Computed values

TiWO5(100) slab (Pmn2_1), 7.6 Å thin film
functional: DFT-LDA
theoretical direct gap E_g,dir: 2.201 eV

GeSi5(11-20) slab (P3m1), 7.8 Å slab, dangling bonds saturated with H
functional: HSE06@PBE
theoretical direct gap E_g,dir: 1.872 eV

P-gold(I) bromide, 2D sheet, 2L
functional: DFT-LDA
theoretical direct gap E_g,dir: 1.605 eV

zircon-type LuPO4 (I41/amd), (110) surface, 7.2 Å film
functional: HSE06@PBE
theoretical direct gap E_g,dir: 6.326 eV
lab value: bulk LuPO4 (I41/amd): optical gap 8.6 eV (host exciton creation energy)

Al4PAs2Sb(11-20) slab (P3m1), 4.1 Å thin film
functional: DFT (PBE)
theoretical direct gap E_g,dir: 1.968 eV

Ge2N2O, thin (110)-oriented layer, around 9 angstroms thick, outermost nitrogen swapped out for antimony
functional: HSEsol
theoretical direct gap E_g,dir: 1.685 eV

Al2SeS (R3m), sheet, 2 layers
functional: PBE0@PBE
theoretical direct gap E_g,dir: 3.961 eV

AlGa2PAs2(100) slab (Imm2), 8.0 Å thin film
functional: revPBE
theoretical direct gap E_g,dir: 1.391 eV

AlB2N3 (Cm)
functional: HSE06@PBE
theoretical direct gap E_g,dir: 4.637 eV

ordered GeS0.5Se0.5 (P2_1/m), 2D sheet, 2L
functional: HSE06@PBE
theoretical direct gap E_g,dir: 1.836 eV
lab value: bulk GeS0.5Se0.5 (alloy, Pnma): smallest direct gap 1.38 eV (polarised absorption and photoreflectance)

alpha-tellurium dioxide(001) slab, 5.6 Å thin film
functional: PBE+D3(BJ)
theoretical direct gap E_g,dir: 1.014 eV
lab value: bulk TeO2 (alpha-TeO2 (paratellurite), P41212): smallest direct gap 3.79 eV (powder, diffuse reflectance spectroscopy)

rock-salt barium selenide(001) slab, 13.3 Å thin film
functional: PBE0@PBE
theoretical direct gap E_g,dir: 3.523 eV
lab value: bulk BaSe (NaCl structure, Fm-3m): smallest direct gap 3.66 eV (2 K, at X)

antifluorite potassium oxide(110) slab, 6.7 Å thin film
functional: r2SCAN+D3(BJ)-ATM
theoretical direct gap E_g,dir: 1.441 eV

wurtzite zinc selenide (P6_3mc)
functional: PBE+D3(BJ)
theoretical direct gap E_g,dir: 1.413 eV
lab value: band gap 2.8 eV (wurtzite, 300 K, direct)

Zn3SeTe2(11-20) slab (P3m1), 4.3 Å thin film
functional: RPBE+D3
theoretical direct gap E_g,dir: 2.480 eV

gallium(II) sulfide (R-3m), 2D sheet, 3L
functional: DFT-LDA
theoretical direct gap E_g,dir: 1.569 eV
lab value: GaS (3-layer polytype, R-3m): band gap 2.55 eV (film, room-temperature photoluminescence)

CaCl2 (Fm-3m)
functional: PW91
theoretical direct gap E_g,dir: 4.861 eV
lab value: CaCl2 (Pnnm): band gap 10.5 eV (single crystal, XPS and quantum yield)

scheelite-type lead molybdate
functional: HSE06@PBE
theoretical direct gap E_g,dir: 4.281 eV

Ge2Si(100) slab (Pmn2_1), 4.0 Å slab, dangling bonds saturated with H
functional: TPSS
theoretical direct gap E_g,dir: 2.216 eV

Ga3Te2Se (C2/m)
functional: HSE06@PBE
theoretical direct gap E_g,dir: 1.252 eV
lab value: Ga3Te2Se (alloy, C2/m): band gap 1.78 eV (nanostructure, room-temperature photoluminescence)

Sc4AlGaN6 (C2/m)
functional: DFT (PBE)
theoretical direct gap E_g,dir: 1.516 eV

monoclinic HfO2 (P21/c), (010) surface, 7.7 Å film
functional: HSE06@PBE
theoretical direct gap E_g,dir: 3.350 eV
lab value: bulk HfO2 (monoclinic, P21/c): smallest direct gap 5.61 eV (powder, 300 K, diffuse reflectance)

strontium hydride(110) slab (Fm-3m), 8.3 Å thin film
functional: WC
theoretical direct gap E_g,dir: 1.428 eV

WMoS4 (Pmma), sheet, 2 layers
functional: PBE0@PBE
theoretical direct gap E_g,dir: 2.864 eV
lab value: bulk Mo0.5W0.5S2 (alloy, 2H, P63/mmc): smallest direct gap 1.94 eV (80 K, reflectance spectroscopy)

2H-tungsten ditelluride, 2D sheet, 1 monolayer
functional: DFT (PBE)
theoretical direct gap E_g,dir: 1.135 eV

Mg2CdZn3O6 (P31m)
functional: HSE06@PBE
theoretical direct gap E_g,dir: 2.984 eV

ordered Ga0.8Al0.2As(100) slab (Imm2), 4.0 Å thin film
functional: HSE06@PBE
remark: doubtful: the k-points may have missed a band edge, or a crossing of bands
theoretical direct gap E_g,dir: 2.263 eV
lab value: Ga0.8Al0.2As (alloy, F-43m): band gap 1.7 eV (film, host layers of quantum well solar cell)

ordered Zr0.5Ti0.5O2(100) slab (Pmma), 9.7 Å thin film
functional: r2SCAN0
theoretical direct gap E_g,dir: 5.328 eV
lab value: bulk Zr0.5Ti0.5O2 (alloy, Pbcn): band gap 3.65 eV (diffuse reflectance at room temperature)

CdZnSSe(11-20) slab (P3m1), 4.0 Å thin film
functional: DFT (PBEsol)
theoretical direct gap E_g,dir: 2.538 eV
lab value: Cd0.5Zn0.5S0.5Se0.5 (wurtzite, P63mc): band gap 2.45 eV (film, 300 K, optical transmission)

orthorhombic tridymite (silica) (C222_1), (110) surface, 4.3 Å thin film
functional: HSE06@PBE
theoretical direct gap E_g,dir: 7.345 eV
lab value: bulk SiO2 (P42/mnm): optical gap 8.75 eV (single crystal, 290 K, optical absorption threshold)

In2AlAs3 (Imm2)
functional: DFT (PBEsol)
theoretical direct gap E_g,dir: 0.318 eV

cadmium tin arsenide(11-20) slab (R-3m), 4.0 Å thin film
functional: r2SCAN meta-GGA
theoretical direct gap E_g,dir: 1.717 eV
lab value: bulk CdSnAs2 (I-42d): band gap 0.26 eV